{"formula": "TiAs", "sg": "P63/mmc", "xc": "r2SCAN", "α_V/3 at 100 K [ppm/K]": 5.0, "α_V/3 at 200 K [ppm/K]": 8.5, "α_V/3 at room temperature [ppm/K]": 9.6, "α_V/3 at 400 K [ppm/K]": 10.0, "α_V/3 at 500 K [ppm/K]": 10.3, "α_V/3 at 700 K [ppm/K]": 10.6}
{"formula": "monoclinic B4 C1", "sg": "Cm", "xc": "r2SCAN", "α_V/3 at 200 K [ppm/K]": 0.9, "α_V/3 at room temperature [ppm/K]": 2.3, "α_V/3 at 400 K [ppm/K]": 3.5, "α_V/3 at 500 K [ppm/K]": 4.3, "α_V/3 at 700 K [ppm/K]": 5.3, "α_V/3 at 1000 K [ppm/K]": 6.0, "experiment": "B4 C1 (rhombohedral boron carbide, R-3m): linear thermal expansion coefficient 6 10⁻⁶/K (ceramic, 298 to 1273 K, dilatometry)"}
{"formula": "beta-Ti3Au", "xc": "r2SCAN", "α_V/3 at 100 K [ppm/K]": 6.4, "α_V/3 at 200 K [ppm/K]": 9.4, "α_V/3 at room temperature [ppm/K]": 10.2, "α_V/3 at 400 K [ppm/K]": 10.5, "α_V/3 at 500 K [ppm/K]": 10.7, "α_V/3 at 700 K [ppm/K]": 10.9}
{"formula": "bcc W", "xc": "r2SCAN", "α_V/3 at 1000 K [ppm/K]": 4.4, "α_V/3 at 1300 K [ppm/K]": 4.5}
{"formula": "trigonal Co1 Ge1 Mn1", "sg": "P3m1", "xc": "r2SCAN", "α_V/3 at 1000 K [ppm/K]": 11.8}
{"formula": "Ni2SiO4 spinel", "xc": "r2SCAN+U", "α_V/3 at 100 K [ppm/K]": 1.6, "α_V/3 at 200 K [ppm/K]": 4.3, "α_V/3 at room temperature [ppm/K]": 5.8, "α_V/3 at 400 K [ppm/K]": 6.7, "α_V/3 at 500 K [ppm/K]": 7.2, "α_V/3 at 700 K [ppm/K]": 7.7, "experiment": "linear thermal expansion coefficient 9.7 10⁻⁶/K (single crystal, 296 to 973 K, single-crystal X-ray diffraction)"}
{"formula": "trigonal S1 Se1 W1", "sg": "P-3m1", "xc": "r2SCAN+rVV10", "α_V/3 at 1000 K [ppm/K]": 7.8, "α_V/3 at 1300 K [ppm/K]": 7.9}
{"formula": "Hf3Te2", "sg": "I4/mmm", "xc": "r2SCAN+rVV10", "α_V/3 at 1000 K [ppm/K]": 10.5, "α_V/3 at 1300 K [ppm/K]": 10.5}
{"formula": "MgZnSe2", "sg": "P-4m2", "xc": "r2SCAN+rVV10", "α_V/3 at 100 K [ppm/K]": 2.0, "α_V/3 at 200 K [ppm/K]": 5.2, "α_V/3 at room temperature [ppm/K]": 6.2, "α_V/3 at 400 K [ppm/K]": 6.6, "α_V/3 at 500 K [ppm/K]": 6.8, "α_V/3 at 700 K [ppm/K]": 7.0}
{"formula": "stannite-type Cu2HgGeS4", "xc": "r2SCAN", "α_V/3 at 100 K [ppm/K]": 5.2, "α_V/3 at 200 K [ppm/K]": 9.1, "α_V/3 at room temperature [ppm/K]": 10.4, "α_V/3 at 400 K [ppm/K]": 11.0, "α_V/3 at 500 K [ppm/K]": 11.2, "α_V/3 at 700 K [ppm/K]": 11.5}
{"formula": "rhombohedral O1 Zr3", "sg": "R-3c", "xc": "r2SCAN", "α_V/3 at 100 K [ppm/K]": 3.5, "α_V/3 at 200 K [ppm/K]": 5.9, "α_V/3 at room temperature [ppm/K]": 6.8, "α_V/3 at 400 K [ppm/K]": 7.2, "α_V/3 at 500 K [ppm/K]": 7.5, "α_V/3 at 700 K [ppm/K]": 7.7}
{"formula": "Zr3Al4C6", "sg": "R-3m", "xc": "r2SCAN", "α_V/3 at 1000 K [ppm/K]": 7.9, "α_V/3 at 1300 K [ppm/K]": 8.0}